First-principles data

Compound & Space group & Case & Method & Remark & Result & measured \\
\hline
TiSeS & P-3m1 & P replacing S, 1 in 8 & PBE+D3(BJ) & - & lattice constant a 3.409 Å; length of lattice vector c 11.28 Å; average nearest-neighbor distance at the 3-coordinate dopant site 2.450 Å; volume change per atom -1.127 % & - \\
zinc-blende CdS & F-43m & - & Stillinger-Weber (force field) & - & average volume per atom 24.8 Å3/atom & volume 24.81 Å³/atom (diffraction) \\
(100)-oriented ordered CdSe0.5Te0.5 surface & Pmn21 & 8.9 Å film & r²SCAN & - & ionization energy 5.86 eV & - \\
(11-20)-oriented LuScNi2Sb2 surface & R3m & 4.3 Å film & PBE & - & conduction band minimum below the vacuum level 3.23 eV & - \\
InGa3Al4P6As2 & Pm & - & PBEsol & - & crystal density 3.704 g/cm3; average nearest-neighbor distance 2.379 Å; lattice constant a 6.816 Å; unit-cell edge length b 3.930 Å; length of lattice vector c 13.04 Å; conventional unit-cell parameter β 99.99 ° & - \\
Sn5Ge3Si2 & Cm & Al substituting for Ge (next to 2 Si and 2 Sn), 16.7% Al & rSCAN & - & density of electronic states g(E) within roughly 0.4 eV on either side of the Fermi level 0.150 states/eV per atom & - \\
Ga4TeSe2S & P3m1 & - & PBE+D3(BJ) & - & ΔH_f -0.50 eV per atom & - \\
CaMgH4 & P21/m & - & PBE & - & orientationally averaged effective hole mass (harmonic average) 1.052 m₀; shear modulus (VRH average) 26.72 GPa; E_VRH 65.76 GPa; ν (Hill average) 0.230; longitudinal wave speed c_L in a polycrystal 6.570 km s⁻¹ & - \\
(001)-oriented B20 cobalt monogermanide surface & P213 & 4.6 Å film & PBE+rVV10L & - & E_vac − E_F 4.61 eV & - \\
W2MoSi6 & C2/m & (100) surface, 11.8 Å film & PBEsol & doubtful: it includes the strain energy of another functional's geometry & surface energy σ 2.79 J/m2 & - \\
ordered Hf0.25Ti0.75 & - & (0001)-oriented slab, about 9 Å thick, with Al for the outermost Hf & r²SCAN & doubtful & E_vac − E_F 4.24 eV & - \\
Ni3Fe & Pmmn & (100) surface, 6.1 Å film & PBE & - & surface energy σ 1.97 J/m2 & - \\
WMo3S6Se2 & Cm & neutral Mo vacancy (site 1 of 3), 24-atom cell, from the pure elements & PBE+D3(BJ) & - & defect formation enthalpy ΔH_f 5.87 eV & - \\
scheelite-type KO4I & - & Se replacing I, 1 in 4 & LDA & - & total magnetic moment per cell 1 μ_B; max. atomic spin moment m_s 0.197 μ_B & - \\
Bi4Sb2Se6Te3 & - & ultrathin sheet & PBEsol & - & calculated VBM–CBM gap 0.82 eV & - \\
BiTeI & P3m1 & sheet, 2 layers & r2SCAN+rVV10 & doubtful & ionization energy 5.36 eV & - \\
In3GaP2As2 & Fmm2 & - & r²SCAN & - & calculated VBM–CBM gap 0.68 eV & - \\
B19 MoPt & - & - & PBEsol & - & calculated VBM–CBM gap 0.00 eV & - \\
TiMoSi2 & P21/m & - & PBE & - & density of electronic states g(E) within roughly 0.2 eV on either side of the Fermi level 0.550 states/eV per atom & - \\
MgCdZn2O4 & Amm2 & - & PBEsol & - & lattice constant a 3.316 Å; unit-cell edge length b 7.836 Å; length of lattice vector c 8.250 Å; crystal density 5.136 g/cm3; average nearest-neighbor distance 1.986 Å; separation of the closest pair of atoms 1.962 Å & - \\
MgScAlO4 & R3m & Sn replacing Al, under +0.5% of biaxial strain in the (0001) plane (on the ordered crystal's own axes), 1 in 4 & PBE0 & doubtful & total magnetic moment per cell 0.500 μ_B; max. atomic spin moment m_s 0.143 μ_B & - \\
CdIn & P4/nmm & (110) surface, 8.9 Å film & PBE+D3 & - & density of electronic states g(E) within roughly 0.2 eV on either side of the Fermi level 0.421 states/eV per atom & - \\
ordered Si0.25Ge0.75O2 & P-4m2 & - & MACE-MPA-0 (machine-learned potential) & - & average volume per atom 20.2 Å3/atom & - \\
Sr3ZrHfSnO9 & Amm2 & - & PW91 & - & ΔH_f -3.04 eV per atom & - \\
Ca4F6BrCl & Pm & - & PBE0@PBE & - & calculated VBM–CBM gap 7.23 eV & - \\
SnGeHf2O6 & - & sheet & MS2 & doubtful & conduction band minimum below the vacuum level 2.81 eV & - \\
(001)-oriented B20 rhodium germanide surface & P213 & 12.1 Å film & r²SCAN & - & density of electronic states g(E) within roughly 0.2 eV on either side of the Fermi level 0.514 states/eV per atom & - \\
In3AlO6 & R3 & neutral In vacancy (site 3 of 3), 40-atom cell & PBEsol & - & average outward movement of the atoms coordinating the defect site 0.135 Å; maximum displacement of a host atom from its unrelaxed position 0.330 Å & - \\
In5P2AsSb2 & R3m & - & r2SCAN+rVV10 & - & calculated VBM–CBM gap 0.00 eV & - \\
Ti2InC & P63/mmc & (11-20) surface, 6.2 Å film & PBEsol & - & average nearest-neighbor distance 2.248 Å; geometric slab thickness excluding atomic radii 4.530 Å; separation of the closest pair of atoms 1.978 Å & - \\
α-MnAs & P63/mmc & - & PW91 & - & net magnetic moment μ 1.39 μ_B/atom & saturation moment per atom 1.7 μB (NiAs type) \\
InGaSc2O6 & Cm & - & SCAN & - & average electron effective mass 0.40 m₀ & - \\